DFT results

- Ti2TaGe2 [P4/mbm]: r2SCAN C33 214.7 GPa, C44 111.1 GPa, Poisson's ratio νH in the Hill approximation 0.249, polycrystalline P-wave velocity 5.800 km s⁻¹, aggregate shear-wave velocity VS 3.354 km s⁻¹, Debye temperature (elastic) 439.7 K
- rhombohedral Co₃Al₄ [R-3m]: PBEsol C33 278.8 GPa, C44 80.90 GPa, Poisson's ratio νH in the Hill approximation 0.258, polycrystalline P-wave velocity 7.253 km s⁻¹, aggregate shear-wave velocity VS 4.144 km s⁻¹, Debye temperature (elastic) 588.5 K
- CaScSb [I4/mmm]: PBEsol C33 103.6 GPa, C44 28.07 GPa, Poisson's ratio νH in the Hill approximation 0.259, polycrystalline P-wave velocity 4.653 km s⁻¹, aggregate shear-wave velocity VS 2.655 km s⁻¹, Debye temperature (elastic) 293.9 K
- tetragonal Zr₂MoSi₂ [P4/mbm]: r2SCAN C33 259.5 GPa, C44 138.0 GPa, Poisson's ratio νH in the Hill approximation 0.237, polycrystalline P-wave velocity 6.993 km s⁻¹, aggregate shear-wave velocity VS 4.104 km s⁻¹, Debye temperature (elastic) 525.6 K
- hexagonal MoCo₂ [P6₃/mmc]: r2SCAN C33 528.5 GPa, C44 107.8 GPa, Poisson's ratio νH in the Hill approximation 0.296, polycrystalline P-wave velocity 6.879 km s⁻¹, aggregate shear-wave velocity VS 3.701 km s⁻¹, Debye temperature (elastic) 542.1 K
- Sc2ZrZn [P4/mmm]: PBEsol C33 103.8 GPa, C44 59.89 GPa, Poisson's ratio νH in the Hill approximation 0.274, polycrystalline P-wave velocity 5.136 km s⁻¹, aggregate shear-wave velocity VS 2.866 km s⁻¹, Debye temperature (elastic) 348.1 K
- RhSn4 [P4/nbm]: PBEsol C33 87.91 GPa, C44 35.70 GPa, Poisson's ratio νH in the Hill approximation 0.316, polycrystalline P-wave velocity 3.716 km s⁻¹, aggregate shear-wave velocity VS 1.927 km s⁻¹, Debye temperature (elastic) 226.7 K; vs experiment: RhSn4 (P3121): Debye temperature 270 K (single crystal, calorimetric, low-temperature specific heat)
- TiNbCu [P4/nmm]: PBEsol C33 246.5 GPa, C44 57.68 GPa, Poisson's ratio νH in the Hill approximation 0.331, polycrystalline P-wave velocity 5.536 km s⁻¹, aggregate shear-wave velocity VS 2.784 km s⁻¹, Debye temperature (elastic) 376.3 K
- tetragonal HfAgGe₂ [P4/nmm]: PBEsol C33 173.9 GPa, C44 70.97 GPa, Poisson's ratio νH in the Hill approximation 0.276, polycrystalline P-wave velocity 4.530 km s⁻¹, aggregate shear-wave velocity VS 2.521 km s⁻¹, Debye temperature (elastic) 323.2 K
- tetragonal YSc₂InC [P4/mmm]: r2SCAN C33 214.4 GPa, C44 72.10 GPa, Poisson's ratio νH in the Hill approximation 0.172, polycrystalline P-wave velocity 6.390 km s⁻¹, aggregate shear-wave velocity VS 4.020 km s⁻¹, Debye temperature (elastic) 481.7 K
- tetragonal LaScHfPt₂ [I-4m2]: PBEsol C33 156.7 GPa, C44 18.98 GPa, Poisson's ratio νH in the Hill approximation 0.384
- Pt4Pd4Bi [I4/mmm]: PBEsol C33 257.8 GPa, C44 80.36 GPa, Poisson's ratio νH in the Hill approximation 0.384, polycrystalline P-wave velocity 4.097 km s⁻¹, aggregate shear-wave velocity VS 1.778 km s⁻¹, Debye temperature (elastic) 238.9 K
- tetragonal AgCuAl₂Te₄ [I-42m]: PBEsol C33 71.60 GPa, C44 27.56 GPa, Poisson's ratio νH in the Hill approximation 0.332, polycrystalline P-wave velocity 3.892 km s⁻¹, aggregate shear-wave velocity VS 1.953 km s⁻¹, Debye temperature (elastic) 213.9 K
- hexagonal LaAu₃ [P6₃/mmc]: HSEsol C33 174.5 GPa, C44 38.96 GPa, Poisson's ratio νH in the Hill approximation 0.392, polycrystalline P-wave velocity 2.993 km s⁻¹, aggregate shear-wave velocity VS 1.263 km s⁻¹, Debye temperature (elastic) 152.1 K
- tetragonal Ti₅In₂Sb [I4/mmm]: PBEsol C33 166.0 GPa, C44 92.87 GPa, Poisson's ratio νH in the Hill approximation 0.275, polycrystalline P-wave velocity 5.423 km s⁻¹, aggregate shear-wave velocity VS 3.019 km s⁻¹, Debye temperature (elastic) 383.4 K
- tetragonal YPd₃Au₄ [I4/mmm]: PBEsol C33 196.5 GPa, C44 56.45 GPa, Poisson's ratio νH in the Hill approximation 0.399, polycrystalline P-wave velocity 3.714 km s⁻¹, aggregate shear-wave velocity VS 1.521 km s⁻¹, Debye temperature (elastic) 199.8 K
- tetragonal ZrRu₂Si₂ [I4/mmm]: PBEsol C33 314.0 GPa, C44 73.69 GPa, Poisson's ratio νH in the Hill approximation 0.318, polycrystalline P-wave velocity 6.452 km s⁻¹, aggregate shear-wave velocity VS 3.333 km s⁻¹, Debye temperature (elastic) 447.4 K
- hexagonal Zr₄RuAlC₂ [P-6m2]: PBEsol C33 261.0 GPa, C44 77.51 GPa, Poisson's ratio νH in the Hill approximation 0.265, polycrystalline P-wave velocity 6.327 km s⁻¹, aggregate shear-wave velocity VS 3.576 km s⁻¹, Debye temperature (elastic) 469.4 K
- rhombohedral Rh₃Ga₂Al₂ [R-3m]: PBEsol C33 284.5 GPa, C44 22.00 GPa, Poisson's ratio νH in the Hill approximation 0.373, polycrystalline P-wave velocity 5.354 km s⁻¹, aggregate shear-wave velocity VS 2.412 km s⁻¹, Debye temperature (elastic) 331.6 K
- tetragonal MgPd₂Zn [P4/mmm]: HSE06 C33 159.5 GPa, C44 80.91 GPa, Poisson's ratio νH in the Hill approximation 0.285, polycrystalline P-wave velocity 4.879 km s⁻¹, aggregate shear-wave velocity VS 2.674 km s⁻¹, Debye temperature (elastic) 361.1 K
- tetragonal TiRu₃Al₂ [P4/mmm]: PBEsol C33 370.8 GPa, C44 99.08 GPa, Poisson's ratio νH in the Hill approximation 0.291, polycrystalline P-wave velocity 6.675 km s⁻¹, aggregate shear-wave velocity VS 3.627 km s⁻¹, Debye temperature (elastic) 505.7 K
- tetragonal ZrTiNbN₃ [I4mm]: PBEsol C33 566.0 GPa, C44 120.1 GPa, Poisson's ratio νH in the Hill approximation 0.265, polycrystalline P-wave velocity 8.342 km s⁻¹, aggregate shear-wave velocity VS 4.718 km s⁻¹, Debye temperature (elastic) 710.7 K
- hexagonal Hf₂AsP [P6₃/mmc]: PBEsol C33 253.1 GPa, C44 140.2 GPa, Poisson's ratio νH in the Hill approximation 0.256, polycrystalline P-wave velocity 4.982 km s⁻¹, aggregate shear-wave velocity VS 2.854 km s⁻¹, Debye temperature (elastic) 358.5 K
- tetragonal Zr₂Si₂TeSe [P4mm]: PBEsol C33 82.33 GPa, C44 68.13 GPa, Poisson's ratio νH in the Hill approximation 0.199
- tetragonal MgHfZn [P4/nmm]: BEEF-vdW C33 83.00 GPa, C44 65.62 GPa, Poisson's ratio νH in the Hill approximation 0.254, polycrystalline P-wave velocity 3.948 km s⁻¹, aggregate shear-wave velocity VS 2.269 km s⁻¹, Debye temperature (elastic) 278.1 K
- tetragonal TaNi₄P₂ [P4₂/mnm]: PBEsol C33 348.8 GPa, C44 113.2 GPa, Poisson's ratio νH in the Hill approximation 0.328, polycrystalline P-wave velocity 6.094 km s⁻¹, aggregate shear-wave velocity VS 3.081 km s⁻¹, Debye temperature (elastic) 456.7 K
- tetragonal WMo₂Al [P4₂/mmc]: HSE06 C33 521.8 GPa, C44 117.9 GPa, Poisson's ratio νH in the Hill approximation 0.266, polycrystalline P-wave velocity 6.339 km s⁻¹, aggregate shear-wave velocity VS 3.581 km s⁻¹, Debye temperature (elastic) 480.6 K
- tetragonal Ti₄FeRh [P4/mmm]: PBEsol C33 252.4 GPa, C44 75.07 GPa, Poisson's ratio νH in the Hill approximation 0.302, polycrystalline P-wave velocity 6.370 km s⁻¹, aggregate shear-wave velocity VS 3.392 km s⁻¹, Debye temperature (elastic) 465.3 K
- Nb2RuAl3 [P63/mmc]: PBEsol C33 280.2 GPa, C44 107.8 GPa, Poisson's ratio νH in the Hill approximation 0.274, polycrystalline P-wave velocity 6.752 km s⁻¹, aggregate shear-wave velocity VS 3.769 km s⁻¹, Debye temperature (elastic) 503.8 K
- Ba4Zn2In [R-3m]: PBEsol C33 34.10 GPa, C44 11.42 GPa, Poisson's ratio νH in the Hill approximation 0.243, polycrystalline P-wave velocity 2.501 km s⁻¹, aggregate shear-wave velocity VS 1.457 km s⁻¹, Debye temperature (elastic) 143.5 K
- tetragonal Ag₅Cu [P4/mmm]: PBEsol C33 137.2 GPa, C44 49.84 GPa, Poisson's ratio νH in the Hill approximation 0.389, polycrystalline P-wave velocity 3.942 km s⁻¹, aggregate shear-wave velocity VS 1.683 km s⁻¹, Debye temperature (elastic) 225.8 K
- Co2PtPdSi2 [P4mm]: PBEsol C33 360.1 GPa, C44 65.71 GPa, Poisson's ratio νH in the Hill approximation 0.358